Simulation summary

Within MS2, kesterite-type copper zinc germanium selenide is found to have a volume of 21.5 Å³ per atom. Experimentally, Cu2ZnGeSe4 (I-42m) has a volume of 21.73 Å³/atom (diffraction).

Within vdW-DF3-opt2, Ti2InC MAX phase is found to have a volume of 14.8 Å³ per atom.